Simulation summary

C49 titanium disilicide (-2% biaxial strain in the (100) plane) was studied in OFR2, where its cell volume per atom equals 13.7 Å³/atom. Measurements on unstrained TiSi2 (Fddd) find a volume of 14.14 Å³/atom (diffraction).